Computed values

Formula, Symmetry, Case, Method, Remark, Result, experiment
Al3 Ga1 O8 Zn2, No. 8, "+3% uniaxial strain along [010], other dimensions held", PBEsol, doubtful, hole effective mass (harmonic mean over directions) 1.461 m₀, -
α-Ge, -, -, SCAN, doubtful: so small a gap may close between the k-points, computed electronic band gap 0.06 eV, -
Co1 Fe1 O3, No. 148, -, PET-OMat-S (machine-learned potential), -, atomic volume 9.6 Å³/atom, -
Dy1 Na1 O8 Pd6, No. 200, -, PBEsol, -, "near-Fermi-level density of states (DOS, window half-width ≈ 0.4 eV) 0.467 states/eV per atom; spin polarisation in the vicinity of the Fermi level -59.52 %; maximum local spin moment 4.777 μ_B", -
Ge8 S1 Se7, No. 6, +3% biaxial strain in the (001) plane, PBE, -, electron effective mass m* 0.26 m₀, -
L12 AuCu₃, No. 221, -, rSCAN, -, atomic volume 13.1 Å³/atom, volume = 13.08 Å³/atom (diffraction)
Co1 Fe1 K2 Se4, No. 5, +1.2% biaxial strain in the (001) plane, PBEsol, -, "near-Fermi-level density of states (DOS, window half-width ≈ 0.2 eV) 0.486 states/eV per atom; spin polarisation in the vicinity of the Fermi level 89.19 %; maximum local spin moment 2.718 μ_B", -
Pb3HfZr2Se9, P3m1, at 4 GPa, optB88-vdW, doubtful: the gap is so narrow that the bands may be crossed or inverted, computed minimum direct band gap 0.389 eV, -
CoNiGe4, R-3m, -, PET-OMat-S (machine-learned potential), -, formation energy -0.16 eV/atom, -
InGaS2, P4/mmm, -, PET-OMAD-S (machine-learned potential), -, min. optical phonon freq. at Γ (imag. as negative) 62.09 cm^-1, -
F1 Mn1 Sb1 Sr1, No. 129, +1.5% biaxial strain in the (001) plane, PBEsol, -, maximum local spin moment 3.550 μ_B; strain energy per atom 1.957 meV atom⁻¹; direction-averaged in-plane stress σip (positive for tension) 1.060 GPa, -
Ge1 Si5, No. 119, -, GFN1-xTB (tight binding), without LO-TO splitting, highest-frequency Γ mode without LO–TO splitting 440 cm^-1, -
Al2 C3 Ta5, No. 166, at 16 GPa, r2SCAN, -, "near-Fermi-level density of states (DOS, window half-width ≈ 0.2 eV) 0.142 states/eV per atom", -
S1 Sn2 Te3, No. 8, -, r²SCAN+D3(BJ), -, "near-Fermi-level density of states (DOS, window half-width ≈ 0.4 eV) 0.327 states/eV per atom", -
Al1 La3 O6, No. 148, -, vdW-DF-cx, doubtful: it includes the strain energy of another functional's geometry, formation energy -3.39 eV/atom, -
Al1 La1 N4 Sc2, No. 10, -, PBE, -, hole effective mass (harmonic mean over directions) 0.414 m₀; polycrystalline shear modulus in the Voigt-Reuss-Hill approximation 88.00 GPa; isotropic Young's modulus in the Voigt–Reuss–Hill (VRH) scheme 222.9 GPa; VRH Poisson's ratio 0.267; longitudinal sound velocity vl (polycrystalline) 7.428 km/s, -